Q: What does DFT-r2SCAN give for a neutral Va_Ni center in TiNiIr2 intermetallic [P4/mmm]?
A: The change of the net moment by a vacancy is 0.00 μB.

Q: What does DD-r2SCANH with spin-orbit coupling give for V2O3(SeO4)2 [C2/c]?
A: The excess of the least direct gap over the band gap by DD-r2SCANH is 0.00 eV.

Task: estimate the DFT-r2SCAN result for the (130) surface of Ti3SbN [Cmcm].
Answer: work function 3.90 eV

Q: What does DFT-HSE06 give for Ba2CaTeO6 [Fm-3m]?
A: The calculated band gap is 5.32 eV.

Q: What does DFT-r2SCAN give for a N_i center in platinum telluride (Pt2Te) [P63/mmc]?
A: The volume that one added N atom takes up is 9.0 Å³ and the change of the cell's net moment with one N atom added is 0.00 μB.

Measurements on PbYCuS3 (orthorhombic) find a density of 5.818 g/cm³ (calculated from X-ray cell).
Task: estimate the DFT-r2SCAN result for lead yttrium copper sulfide (PbYCuS3) [Pnma].
Answer: density 5.79 g/cm³, energy above competing phases -17 meV/atom and cohesive energy 4.58 eV/atom

Task: estimate the G₀W₀@r2SCAN result for Bi3SiS6 [P-1].
Answer: calculated band gap by G0W0 1.63 eV

Q: What does DFT-r2SCAN give for magnesium ruthenium oxide (Mg3RuO6) [R3]?
A: The density is 4.34 g/cm³, the energy above competing phases is 51 meV/atom, the cohesive energy is 4.97 eV/atom and the states at Fermi level is 0.35 per eV per atom.

Q: What does DD-r2SCANH with spin-orbit coupling give for monoclinic zinc tungstate?
A: The excess of the least direct gap over the band gap by DD-r2SCANH is 0.04 eV.

Q: What does r2SCAN, against HSE06's band edges give for a H_i center in ruthenium sesquisilicide [Pbcn]?
A: The formation energy of interstitial H⁺ at the valence-band top is 0.64 eV.

Task: estimate the DFT-r2SCAN result for Ca3Si8P14 [P21/c].
Answer: density 2.51 g/cm³, energy above competing phases -10 meV/atom and cohesive energy 4.13 eV/atom

Q: What does DFT-r2SCAN give for the (102) face of cerium cobalt silicide (CeCo2Si2) [I4/mmm]?
A: The work function is 4.17 eV.

Task: estimate the DD-r2SCANH with spin-orbit coupling result for silver mercury gallium sulfide (AgHg2GaS4) [I-42m].
Answer: calculated band gap 1.29 eV

In experiments on CuAlGeS4 (tetragonal), the density is 3.35 g/cm³ (directly measured density).
Q: What does r2SCAN+rVV10 give for CuAlGeS4 [I-4]?
A: The density is 3.45 g/cm³, the energy above competing phases is -5 meV/atom and the cohesive energy is 4.19 eV/atom.

Q: What does a hybrid's calculation of manganese's light (HSE06 ΔSCF on r2SCAN+U's structure, scaled to measurement) give for Mg2NF [I41/amd]?
A: The energy of Mn²⁺'s emission is 1.805 eV.

Q: What does r2SCAN+U give for the (100) face of double perovskite Sr2CoNbO6 [Fm-3m] (ISPIN = 1)?
A: The surface energy is 1.39 J/m2.

Task: estimate the DFT-r2SCAN result for DyRhBi intermetallic [P-62m].
Answer: shear modulus 44 GPa and Young's modulus 116 GPa

Task: estimate the r2SCAN+rVV10 result for indium gallium selenide (InGa3Se4) [P3m1].
Answer: energy of formation -0.66 eV/atom

Q: What does DFT-r2SCAN give for the (170) face of Mg3RhSn intermetallic [Cmcm]?
A: The surface energy is 1.02 J/m2.

Task: estimate the r2SCAN, harmonic result for BaSrBiInO6 [F-43m].
Answer: lowest optical phonon at Γ (negative if imaginary) by r2SCAN -168 cm⁻¹, highest phonon at Γ without the LO shift by r2SCAN 730 cm⁻¹, lowest phonon among the waves that double the cell (negative if imaginary) by r2SCAN -155 cm⁻¹, most imaginary phonon (negative, or 0 if there is none) by r2SCAN -168 cm⁻¹ and top of the phonon spectrum by r2SCAN 739 cm⁻¹

Q: What does DFT-r2SCAN give for the (110) surface of Hf6Pd7Al16 [Fm-3m]?
A: The surface energy is 1.78 J/m2.

Q: What does DFT-r2SCAN give for calcium silicide (Ca3Si4) [Immm]?
A: The net moment is 0.00 μB/atom.

Q: What does DFT-r2SCAN give for the (110) surface of PbHfO3 [I4/m]?
A: The surface energy is 0.31 J/m2.

Task: estimate the RPBE result for the (010) face of NdIrIn2 intermetallic [Cmcm].
Answer: adsorption energy of H by RPBE -0.20 eV, adsorption energy of S by RPBE -1.87 eV and adsorption energy of H less that of S by RPBE 1.66 eV